{"formula": "Tl2S", "sg": "R3", "case": "on the r2SCAN+rVV10 structure", "xc": "PBE0", "calculated band gap [eV]": 1.92, "lab value": "band gap 1.12 eV (anti-CdI2-type superstructure, optical absorption)"}
{"formula": "double perovskite La2MgTiO6", "case": "on the r2SCAN structure", "xc": "PBEsol with ACBN0's U's", "calculated band gap [eV]": 4.22}
{"formula": "BaHgSe2", "sg": "Pmc21, #26", "xc": "HSE06", "calculated band gap [eV]": 1.63, "lab value": "band gap 1.56 eV (optical diffuse reflectance spectroscopy)"}
{"formula": "CdTe", "case": "on the r2SCAN+rVV10 structure", "xc": "mTASK", "calculated band gap [eV]": 2.27, "lab value": "band gap 1.5 eV (bulk)"}
{"formula": "corundum-type Mg4Ta2O9", "case": "on the r2SCAN structure", "xc": "HSE06", "calculated band gap [eV]": 5.98}
{"formula": "Ca2Fe2O5", "sg": "Pnma", "xc": "HSE06+D3", "calculated band gap [eV]": 3.23}
{"formula": "CrF2", "sg": "P21/c", "xc": "PBE0", "calculated band gap [eV]": 4.76}
{"formula": "zinc-blende CuCl", "sg": "F-43m", "xc": "HSEsol", "calculated band gap [eV]": 2.29, "lab value": "band gap 3.39 eV (low temperature, exciton energy plus binding energy, exciton spectroscopy)"}
{"formula": "skutterudite RhAs3", "xc": "HSEsol", "calculated band gap [eV]": 0.00}
{"formula": "pyrite-type MnTe2", "xc": "AM05", "calculated band gap [eV]": 0.00}
{"formula": "defect chalcopyrite HgIn2Se4", "case": "on the r2SCAN+rVV10 structure", "xc": "PBE0", "calculated band gap [eV]": 2.04, "lab value": "band gap 1.58 eV (experimental column of Table 2)"}
{"formula": "ThOS", "sg": "P4/nmm, #129", "xc": "HSE06, corrected for spin-orbit coupling", "calculated band gap [eV]": 1.85, "lab value": "band gap 2.22 eV (single crystal, single-crystal optical absorption)"}